Computed values

Formula; Symmetry; System; Functional; Remark; Result; experiment
Mn2Ge3O8; C2/m, No. 12; -; HSE06; -; theoretical E_gap 3.34 eV; -
Sc7Au2Te2; Imm2, No. 44; -; r2SCAN; -; theoretical E_gap 0.00 eV; -
Cs2Ag2ZrTe4; C222, No. 21; element: H; the filling of voids (r²SCAN+rVV10); -; hydrogen atoms accommodated per host formula unit 4; -
LaMnO(AsO4); P-1, No. 2; V_{O} (q = 0) defect, under oxygen-rich conditions; r2SCAN; -; E_form 2.44 eV; -
Mg2SnGe(SO4)6; R3, No. 146; -; r²SCANh; -; "theoretical lowest direct bandgap 4.94 eV; theoretical energy gap including spin-orbit interaction 4.93 eV; density 3.15 g/cm³; energy above the lowest-energy combination of other phases -14 meV atom⁻¹"; -
NaNi2O4; Pc, No. 7; -; r2SCAN; -; average volume per atom 10.9 Å3/atom; -
AgBi3; Imm2; -; rev-vdW-DF2; -; net magnetic moment μ 0.00 μB/atom; -
Cu16Cd7PdO32; I-4, No. 82; -; r²SCAN+U; -; "density 6.78 g/cm³; energy above the lowest-energy combination of other phases 43 meV atom⁻¹; electronic density of states at the Fermi level N(EF) 0.15 per eV per atom"; -
BaWN3; P2_1/c, No. 14; -; r2SCAN; -; optical dielectric constant calculated with r2SCAN 7.28; -
Co7Ge; Pmm2, No. 25; He_{i} defect; r2SCAN; -; "E_bind (single He interstitial) -4.49 eV; ΔV on adding one He atom 9.1 Å³; difference in total cell magnetic moment (with minus without one interstitial He atom) 0.69 μ_B"; -
Mg3Ru2O7; C2/m, No. 12; -; r2SCAN; -; "density 4.64 g/cm³; energy above the lowest-energy combination of other phases 494 meV atom⁻¹; E_coh 4.72 eV/atom"; -
Cu7PdP8N16; I-4, No. 82; (103) facet; r2SCAN; -; E_surf 1.37 J/m2; -
Y5Rh2Bi; I4/mcm, No. 140; -; r²SCAN+rVV10; -; net magnetic moment μ 0.00 μB/atom; -
MgPtIn; Pnma, No. 62; -; r²SCAN+rVV10; -; average volume per atom 18.5 Å3/atom; -
Mg2Au; Pnma, No. 62; (013) facet; r2SCAN; -; work function φ 3.94 eV; -
Sc3Ni2Al4; P-6; (10-11) surface, no spin; r2SCAN; -; E_surf 1.75 J/m2; -
Li2PtGa; F-43m, No. 216; -; r2SCAN; -; average volume per atom 13.6 Å3/atom; volume 13.97 Å³/atom (diffraction)
MgCd2Te3; Cc, No. 9; -; derived from HSE06, and from the study of doping limits (r²SCAN+rVV10, against HSE06's band edges); -; width of the Fermi-level window between the doping limits 2.08 eV; -
La8P4Se3; C2/m, No. 12; -; r2SCAN; -; E_f -1.91 eV/atom; -
ScTe2; Immm, No. 71; -; r²SCAN+rVV10; -; "shear modulus 28 GPa; modulus of elasticity in tension 73 GPa"; -
ZrIn3; I4/mmm; (112) surface; r2SCAN; -; E_surf 0.89 J/m2; -
tetragonal strontium stannate; -; -; G0W0 from r²SCAN (with r²SCAN's spin-orbit coupling added); -; "theoretical direct QP gap (G₀W₀+SOC) 4.17 eV; theoretical G₀W₀+SOC gap difference Eg(direct) − Eg(fundamental) 0.04 eV"; -
La12Sn5Se28; P1, No. 1; (101) facet; r²SCAN+rVV10; -; E_surf 0.69 J/m2; -
Y3ScO; Pm-3m, No. 221; -; r2SCAN; -; "shear modulus 38 GPa; modulus of elasticity in tension 95 GPa"; -
Ni2ZnSb; Fm-3m; -; r2SCAN; -; bulk modulus K 147 GPa; -
Fe2Co4GaSi; R-3m, No. 166; (0001) facet; r2SCAN; -; E_surf 2.65 J/m2; -
Mo4N3; C2/m, No. 12; (100) facet; r2SCAN; -; E_surf 1.81 J/m2; -
La4GeAsTe2; P2/m, No. 10; (10-1) facet; r2SCAN; on the La2GeTe side of (10−1), with the saddle 0.33 eV below the gas; dissociative adsorption barrier of gas-phase H2O (r2SCAN) 0.00 eV; -
RbAg3Al2; Cmcm; interstitial H; r2SCAN; -; difference in total cell magnetic moment (with minus without one interstitial H atom) 0.00 μ_B; -
Rb2MoO4 (rubidium molybdate); Pnma, No. 62; -; r²SCAN+rVV10; -; E_f -2.29 eV/atom; Rb2MoO4 (C2/m): formation enthalpy -1493.7 kJ/mol
CoAl2; Fd-3m; -; r2SCAN; -; mean energy for a set of vacant lattice sites 1.22 eV; -
ZnNi15Si8O32; C2/m, No. 12; -; r²SCAN+U; the magnetic order is undecided; net magnetic moment μ 0.04 μB/atom; -